DFT results

[r2SCAN+D3(BJ)] AuNCO (Cmcm): cell volume per atom = 15 A^3/atom
[DFT (PBEsol)] Mg4ZnCu3 (P4/mmm): cell volume per atom = 16 A^3/atom
[r2SCAN+D3(BJ)] fcc copper: cell volume per atom = 11 A^3/atom [experiment: volume 11.81 Å³/atom (diffraction)]
[DFT (PBEsol)] Sc5Co4Ni (P4/mmm), +0.8% uniaxial strain parallel to [100]: cell volume per atom = 15 A^3/atom
[r2SCAN meta-GGA] RbSrCaO6I (R3), external pressure of 5 GPa: cell volume per atom = 15 A^3/atom
[HSE06 hybrid DFT] Au2HgSiS3Te (Cm), biaxially strained by +2.25% in the (001) plane: cell volume per atom = 27 A^3/atom
[DFT (PBEsol)] potassium sodium niobate (Pm): cell volume per atom = 13 A^3/atom
[r2SCAN meta-GGA] GaPTe2Se2 (P1): cell volume per atom = 31 A^3/atom
[DFT (PBEsol)] Ag2ScF5 (Immm), external pressure of 6 GPa: cell volume per atom = 13 A^3/atom
[r2SCAN meta-GGA] Mg2CdZnTe4 (Pmm2): cell volume per atom = 33 A^3/atom
[DFT (PBEsol)] cesium bromide (P6_3/mmc), initial structure: P63/mmc: cell volume per atom = 46 A^3/atom
[DFT (PBEsol)] Cd2HgSeTe2 (Imm2): cell volume per atom = 32 A^3/atom
[MACE-MPA-0 (machine-learned potential)] Ga3AlSbAs3 (Pmm2): cell volume per atom = 25 A^3/atom
[r2SCAN meta-GGA] YZrF6 (Fm-3m): cell volume per atom = 20 A^3/atom
[LAK] SrTiPt2Ga (I-4m2), -0.5% biaxial strain in the (001) plane: cell volume per atom = 21 A^3/atom
[HSE06 hybrid DFT] PbSi3C3Sn (Pm), biaxially strained by +2% in the (001) plane: cell volume per atom = 16 A^3/atom